First-principles data

| compound | symmetry | case | observed | method | remark | result |
|---|---|---|---|---|---|---|
| Ga<sub>2</sub>Se<sub>2</sub>Te | Cc | spin-unpolarized | Ga2Se2Te (I41md): volume 28.26 Å³/atom (diffraction) | DFT-PBE | - | volume 28 Å^3/atom |
| CoI<sub>12</sub>Sc<sub>7</sub> | R-3 | - | - | r²SCAN+U+rVV10 | - | volume 32 Å^3/atom |
| Cr<sub>5</sub>S<sub>8</sub>V | F-43m | - | - | DFT (r2SCAN) | - | magnetic moment per atom 1.4 μB/atom |
| KSnAs | P63mc | - | - | DFT-PBE | - | computed lowest direct bandgap 0.48 eV |
| Be<sub>4</sub>MgN<sub>4</sub>Zn | P2/m | - | - | HSEsol | - | computed lowest direct bandgap 5.09 eV; calculated density 4.05 g/cm3; energy relative to competing phases 34 meV/atom |
| FeO<sub>4</sub>V | Cc | - | FeO4V (P-1): optical gap 2.1 eV | r²SCAN+U | - | computed lowest direct bandgap 2.09 eV |
| Ba2SbBr | Fm-3m | - | - | r²SCAN+rVV10 | - | volume 36 Å^3/atom |
| KHS | R3m | - | - | DFT-PBE | - | computed lowest direct bandgap 3.19 eV |
| BLiSe<sub>2</sub> | I-42d | - | - | DFT (r2SCAN) | - | calculated density 4.10 g/cm3; energy relative to competing phases 0 meV/atom; cohesive energy 3.87 eV atom⁻¹ |
| C<sub>3</sub>Ta<sub>5</sub>W | P31m | - | - | DFT-PBE | - | magnetic moment per atom 0.0 μB/atom |
| LiLuSe<sub>2</sub> | R-3m | - | - | DFT (r2SCAN) | - | calculated density 6.34 g/cm3; energy relative to competing phases -62 meV/atom |
| F<sub>2</sub>HfO<sub>6</sub>P<sub>2</sub> | P-3m1 | - | - | r²SCAN+D4 | - | volume 14 Å^3/atom |
| Mn3FeB4 | Pm | - | - | DFT-PBE | - | volume 8 Å^3/atom |
| lithium niobate-type MgO<sub>3</sub>Ti | - | - | MgO3Ti (R-3): formation enthalpy -1570 kJ/mol (298 K, Kubaschewski's thermochemical tables) | r²SCANh | - | E<sub>f</sub> -3.3 eV atom⁻¹ |
| CsGeMnTe<sub>4</sub> | I222 | - | - | DFT-PBE | - | E<sub>f</sub> -0.3 eV atom⁻¹ |
| Mn<sub>2</sub>Si<sub>2</sub>Y | I4/mmm | double counting: fixed, kelvin: 600 | - | PBEsol+DMFT at 600 K with a fixed double counting | - | magnetic-ion PDOS normalized to the total DOS at the poorer DMFT gap edge (0 when the gap is absent or determined by a wide band) 0.0 %; mean long-time local moment on manganese in dynamical mean-field theory 2.1 μB |
| BiMn<sub>3</sub>O<sub>18</sub>Sb<sub>5</sub> | P3 | - | - | r²SCAN+U | the magnetic order is undecided | maximum local magnetic moment 4.22 μB; magnetization 0.00 T; ferromagnetic stabilization energy relative to the lowest competing magnetic order -7 meV per magnetic atom |
| ClF<sub>3</sub>Pd<sub>2</sub> | Pmn2<sub>1</sub> | - | - | DFT (r2SCAN) | - | calculated density 5.46 g/cm3; cohesive energy 3.21 eV atom⁻¹ |
| TlCuTa2S4 | P3m1 | - | - | r²SCAN+rVV10 | - | magnetic moment per atom 0.0 μB/atom |
| NiSb<sub>3</sub>Ti<sub>5</sub> | P6<sub>3</sub>/mcm | - | - | DFT (r2SCAN) | - | volume 17 Å^3/atom |
| Ba<sub>2</sub>O<sub>10</sub>RbTa<sub>3</sub> | I4mm | - | - | DFT (r2SCAN) | - | calculated density 6.88 g/cm3; energy relative to competing phases 61 meV/atom; cohesive energy 6.67 eV atom⁻¹ |
| FeO<sub>8</sub>TaV<sub>2</sub> | Cmmm | - | - | r²SCAN+U | - | maximum local magnetic moment 3.98 μB; magnetization 0.00 T; ferromagnetic stabilization energy relative to the lowest competing magnetic order -34 meV per magnetic atom |
| In<sub>8</sub>NiZr<sub>2</sub> | P4/mmm | - | - | DFT (r2SCAN) | - | E<sub>f</sub> -0.3 eV atom⁻¹ |
| rhombohedral perovskite Cl<sub>3</sub>CsGe | - | - | - | DFT (r2SCAN) | - | E<sub>f</sub> -1.5 eV atom⁻¹ |